Formula; Space group; System; Functional; Remark; Calculated E_gap [eV]; measured
calcium gold gallium germanide (CaAu5GaGe); No. 44; -; HSEsol; -; 0.00; -
Ru2RhAl3 intermetallic; No. 164; -; HSE12s; -; 0.00; -
RuCoGa2; Fm-3m; (110) surface, 8.3 Å film; HSE12s; -; 0.00; -
GeSeSnTe; No. 160; (010) surface, 8.3 Å film; HSE06; -; 1.00; -
NiPS; No. 29; -; HSE06; -; 0.00; -
MnFeAl intermetallic; No. 129; -; PBEsol; -; 0.00; -
Ir2In5 intermetallic; -; (001)-oriented film, about 11 Å thick, with Ga for the outermost In; HSE06; -; 0.00; -
strontium cobalt technetium oxide (Sr2CoTcO6); No. 87; (100) surface, 5.5 Å film; HISS; not the ground state; 2.24; -
NaBeSb; P63/mmc; (11-20) surface, 8.3 Å film; HSE06; -; 1.86; -
YNi2CuGa4; R-3m; -; HSE06; -; 0.00; -
V7Co6 intermetallic; No. 166; -; HSE06; -; 0.00; -
lithium palladium iodide (Li2PdI6); No. 162; 2D sheet, 2 layers; HSE06+D3; -; 1.45; -
ScPd6Bi intermetallic; No. 123; -; PBEsol; -; 0.00; -
zirconium cobalt silicide (ZrCoSi3); No. 65; -; PBEsol; -; 0.00; -
Cd3Zn2SeTe4; Imm2; (010) surface, 4.4 Å film; HISS; -; 2.71; -
Be2Hg2MgSe3Te2; No. 8; -; M06-2X; -; 3.58; -
IrCo5 intermetallic; No. 8; -; r2SCAN; -; 0.00; -
zinc antimonide (ZnSb2); No. 14; -; HSE06; -; 0.88; -
Re2SSeTe2; P-1; sheet, 2 layers; LDA; -; 0.85; -
Ta6AgAu3 intermetallic; No. 38; -; r2SCAN; -; 0.00; -
Au6Sn2Bi intermetallic; No. 15; (001) surface, 7.0 Å film; r2SCAN; -; 0.00; -
nickel sulfide (Ni3S2); No. 155; -; WC; -; 0.00; band gap = 0 eV (a metal, no gap)
orthorhombic FeO3Y; -; -; PBEsol; -; 0.00; band gap = 2.6 eV
calcium platinum phosphide (Ca2PtP); -; (010)-oriented film, about 9 Å thick (on the ordered crystal's own axes); optB88-vdW; -; 0.00; -
Zr2NbBi intermetallic; No. 123; (110) surface, 10.4 Å film; HSE03; -; 0.00; -
CaSn2 intermetallic; -; (10-10)-oriented film, about 12 Å thick, with Ge for the outermost Sn; HSEsol; -; 0.00; -
AlAsGa2InP3; No. 8; -; WC; -; 1.06; -
PSb2Y3; No. 69; -; r2SCAN-L; -; 0.00; -
Mg4SSeTe3Zn; No. 1; -; LDA; -; 2.02; -
calcium magnesium antimonide (CaMgSb2); No. 59; (100) surface, 10.9 Å film; HSE06; -; 0.00; -
lanthanum platinum rhodium germanide (LaPtRhGe2); No. 129; (100) surface, 6.4 Å film; r2SCAN; -; 0.00; -
LaOSe2Te; No. 129; -; BLYP; -; 0.00; -